ordered GaTe0.5Se0.5 (space group P-6m2, #187)
functional: PBEsol+D3
cell volume per atom: 27 Å³/atom

W4Mo3 (space group I4/mmm, #139)
functional: DFT (PBEsol)
cell volume per atom: 16 Å³/atom

vanadium(IV) fluoride (VF4) (space group P21/c, #14)
functional: r²SCAN+D3(BJ)
cell volume per atom: 12 Å³/atom
measured: volume 12.83 Å³/atom (diffraction)

TaNbAsP (space group Imm2)
functional: DFT-LDA
cell volume per atom: 16 Å³/atom

alpha-vanadia
functional: SevenNet-0+D3(BJ) (machine-learned potential)
cell volume per atom: 13 Å³/atom
measured: volume 12.80 Å³/atom (292 K, diffraction)

PbZnSSe (space group P63mc, #186)
functional: DFT (PBE)
cell volume per atom: 26 Å³/atom

NiAgCu2 (space group P4mm, #99)
functional: DFT (PBEsol)
cell volume per atom: 12 Å³/atom

W2S3O3 (space group Fmmm)
functional: DFT (PBEsol)
cell volume per atom: 19 Å³/atom

ordered In0.5Ga0.5As (space group P3m1, #156)
functional: DFT (PBE)
cell volume per atom: 27 Å³/atom

chalcopyrite copper gallium selenide (space group I-42d, #122)
functional: DFT-LDA
cell volume per atom: 21 Å³/atom
measured: volume 21.76 Å³/atom (293 K, diffraction)

ordered K0.5Na0.5I (space group R-3m, #166)
functional: DFT (PBEsol)
cell volume per atom: 38 Å³/atom

MnFe2 (space group Cmmm, #65)
functional: PET-OMat-S (machine-learned potential)
cell volume per atom: 11 Å³/atom